DFT-r2SCAN run on VW3C4 [R3m, rhombohedral] finished: volume = 10 Å³ per atom
DFT-r2SCAN run on KCl3 [Pm-3n, cubic] finished: volume = 23 Å³ per atom
r2SCAN+rVV10 run on GaIr3Se5 [P21, monoclinic], no spin finished: volume = 19 Å³ per atom
r2SCAN0 run on PrP3O9 [C2221, orthorhombic] finished: volume = 14 Å³ per atom [measured: volume = 13.49 Å³/atom (diffraction)]
DFT-r2SCAN run on hexagonal CsMnF3 [P63/mmc] finished: volume = 17 Å³ per atom
DFT-r2SCAN run on NaFe2TiO6 [C2, monoclinic] finished: volume = 12 Å³ per atom
DFT-HSE06 run on HgBe3Te4 [I-42m] finished: volume = 25 Å³ per atom
r2SCAN+rVV10 run on Tl2MoCl6 [I4/mmm] finished: volume = 26 Å³ per atom
DFT-PBE run on Ta2C [Pnnm, orthorhombic], no spin finished: volume = 14 Å³ per atom [measured: Ta2C (P-3m1): volume = 13.77 Å³/atom (293 K, diffraction)]
DFT-r2SCAN run on Cu5Fe3Cr2S10 [P1] finished: volume = 18 Å³ per atom
r2SCAN+U run on FeOF [P21/c, monoclinic] finished: volume = 11 Å³ per atom
DFT-r2SCAN run on RaZnTe2 [Cmc21, orthorhombic] finished: volume = 36 Å³ per atom